Nb4Co3Ni5 in Amm2 by PET-OMat-S (machine-learned potential) -> volume 13 Å3/atom
cadmium diarsenide in P4_12_12, #92, (0 0 1)-oriented surface, 10.3 Å thin film by r2SCAN+D3(BJ) -> electron affinity 3.4 eV
TiWNi2Si2 in P21/m, (010) surface, 7.2 Å film by r²SCAN -> surface energy σ 2.8 J m-2
AlGa2Ni3 in P4/mmm, #123, (1 1 0)-oriented surface, 4.0 Å thin film by HSE06 (remark: doubtful) -> electronic density of states near the Fermi level (within about 0.2 eV) 0.408 states/eV per atom
AlAuTa2 in I4/mmm, #139, (1 0 0)-oriented surface, 3.9 Å thin film by PBEsol -> surface energy σ 2.3 J m-2
MoNbSn4 in I4/mcm, #140, Al(Sn) defect, 12.5% Al-doped by r²SCAN -> a 6.806 Å, cell parameter along the c axis 11.12 Å, doped-site bond distance d_avg, averaged over the 13 nearest neighbours 3.191 Å, volumetric strain based on volume per atom -1.748 %
Cu5GePt2 in Pbam, #55 by r²SCAN -> a 5.273 Å, unit-cell parameter b 10.51 Å, cell parameter along the c axis 3.721 Å
CdMg2Te4Zn in Cm, #8 by PBEsol -> density 4.750 g/cc, nearest-neighbor distance averaged over all atoms 2.713 Å, a 16.66 Å, unit-cell parameter b 4.487 Å, cell parameter along the c axis 7.785 Å, lattice parameter β (conventional cell) 117.7 °
MoN4Ta2W in P2/m, #10, vanadium-for-tantalum substitution (site 2 of 2), 1 out of 8 by HSE06 (remark: doubtful: the cells may differ in a second way, such as a distortion that only some of them made, so their differences needn't come from the stated change) -> electronic density of states near the Fermi level (within about 0.4 eV) 0.308 states/eV per atom
Mg2BrI3 in Pm, sheet, 2 layers by r2SCAN+D3(BJ) -> electron affinity 2.4 eV
Co3Ge2Sr in P6/mmm, #191 by LDA -> electronic density of states near the Fermi level (within about 0.4 eV) 1.035 states/eV per atom
Cl6RbW in R-3m, #166, (11-20)-oriented surface, 9.5 Å thin film by r²SCAN -> surface energy σ 0.1 J m-2
LaZnAl in C2/m, neutral Zn-on-Al antisite, 24-atom cell by r²SCAN -> mean outward relaxation of the nearest neighbours around the defect -0.007 Å, maximum change in position of a host atom 0.044 Å
CoNi4Pt2 in R3m, #160 by SevenNet-l3i5 (machine-learned potential) -> formation energy from the elements 0.1 eV atom⁻¹
BaCu2Mg in P6_3/mmc, #194, (11-20)-oriented surface, 9.0 Å thin film by HSE06 -> electronic density of states near the Fermi level (within about 0.2 eV) 0.442 states/eV per atom
tetragonal antiperovskite ClHLi2O, neutral V(H) defect, supercell size: 40 atoms by vdW-DF2 -> total magnetic moment per cell 1 μ_B, largest on-site spin moment 0.833 μ_B
uranium nitride chloride in P4/nmm, #129 by PBEsol -> a 3.811 Å, cell parameter along the c axis 6.970 Å, density 9.431 g/cc, nearest-neighbor distance averaged over all atoms 2.504 Å, avg. distance from Cl to its 13 NNs 3.173 Å [measured: a = 3.979, c = 6.811 Å (diffraction)]
GaInTe3 in P2_1/c, #14 by r²SCAN -> calculated minimum direct energy gap 0.954 eV
NiWP2 in P63/mmc, (10-10) surface, 14.4 Å film by BEEF-vdW -> calculated band-gap energy 0.0 eV
ilmenite-type zinc metagermanate, Co(Zn) defect, 1 out of 8 by GW (G₀W₀@HSE06) -> calculated max. energy gap near EF 4.117 eV, calculated E_gap (HOMO-LUMO) 4.117 eV
Na3LaCl6 in R-3, (11-20) surface, 10.5 Å film by optB86b-vdW -> calculated minimum direct energy gap 3.574 eV
Mo2SSe3, Cl(Se) defect (site 2 of 3) in a sheet, 1 out of 18 by optB88-vdW (remark: doubtful) -> E_vac − EF 4.3 eV
Hf3S3Se2Te, sheet by HSE06 (remark: doubtful) -> electron affinity 4.7 eV
AlGeO5Y in Pbam, #55, In(Ge) defect, 1 out of 4 by r²SCAN -> a 7.317 Å, unit-cell parameter b 8.425 Å, cell parameter along the c axis 5.665 Å, doped-site bond distance d_avg, averaged over the 5 nearest neighbours 2.052 Å, volumetric strain based on volume per atom 3.114 %
CdInLiSe3 in Cm, #8, (0 1 0)-oriented surface, 8.4 Å thin film by vdW-DF-C09 (remark: doubtful: it includes the strain energy of another functional's geometry) -> surface energy σ 0.5 J m-2
CdAl4SbAs3Se in Pm by r²SCAN -> hole effective mass (harmonic mean over directions) 0.310 m_e, median optical transition energy E_med 4.674 eV
B2Ba2MgS6 in C2/m, #12, (1 0 0)-oriented surface, 5.0 Å thin film by HSE06 -> calculated band-gap energy 3.1 eV
Ir9Nb2Rh in P4/mmm, #123, neutral V(Rh) defect, 48-atom host supercell, chemical potentials taken from the elemental phases by optPBE-vdW (remark: doubtful: it includes the strain energy of another functional's geometry) -> E_f 1.1 eV
tantalum diselenide in R-3m, #166, isolated sheet, 3 monolayers by rVV10 -> cleaving energy 0.5 J m-2
YNi12 in I4/mmm, neutral O interstitial, 26-atom cell by r²SCAN -> maximum change in position of a host atom 0.206 Å
CSi2Sn in Fmm2, #42 by PET-OMat-S (machine-learned potential) -> lowest q = 0 optical phonon frequency ν_opt (minus sign if imaginary) 142.0 1/cm
Ag5Pt4 in I4/mmm, #139, (1 1 0)-oriented surface, 12.0 Å thin film by PBEsol -> electronic density of states near the Fermi level (within about 0.2 eV) 0.684 states/eV per atom